Simulation summary

Formula; Symmetry; System; Method; Remark; Volume per atom [A^3/atom]; measured
orthorhombic magnesium platinum oxide MgPtO3; Cmcm, No. 63; -; PET-OMAD-S (machine-learned potential); -; 10.1; -
rhombohedral GeSi6C; R3m, No. 160; -; LDA; -; 17.5; -
orthorhombic Sn2GeSi; Fmm2, No. 42; -1% (100) biaxial strain; GFN1-xTB (tight binding); doubtful: it relaxed to a cell whose proportions differ from the given one's by over 8%; 28.0; -
tetragonal ScZr2Al intermetallic; I-4m2, No. 119; -; LDA; -; 19.7; -
Ni5Al3; Cmmm; -; GGA-PBEsol; -; 11.3; -
3R-CuInO2; -; -; MACE-MPA-0 (machine-learned potential); -; 14.4; volume 13.60 Å³/atom (diffraction)
AuSb; Cmcm; -; LDA; doubtful: it relaxed to a cell whose proportions differ from the given one's by over 8%; 22.9; -
tetragonal Ti3Zn2Ga intermetallic; P4/mmm, No. 123; -; GGA-PBEsol; -; 14.9; -
trigonal In4Al2PN5; P3m1, No. 156; -; r2SCAN+rVV10; -; 15.1; -
rhombohedral La2OSeF2; R-3m, No. 166; -; HSE06; -; 18.4; -
AlSiP; P3m1; -; SCAN+rVV10; -; 20.3; -
chalcopyrite AgGaSe2; I-42d, No. 122; ε_[110] = +0.8%, uniaxial; HSE06; -; 25.2; unstrained AgGaSe2 (I-42d): volume 24.26 Å³/atom (diffraction)
wolframite-type MgMoO4; P2/c; -; r2SCAN+D3(BJ); -; 10.8; MgMoO4 (C2/m): volume 13.23 Å³/atom (293 K, diffraction)
trigonal Ga2AlP2As; P3m1, No. 156; +2.4% (0001) biaxial strain; PET-MAD-S 1.6 (machine-learned potential); -; 21.9; -
trigonal Sn6SiC; P3m1, No. 156; -0.75% (0001) biaxial strain; HSE06; -; 27.7; -
VCrIr3Mn3; P-6m2; -; r²SCAN; -; 12.4; -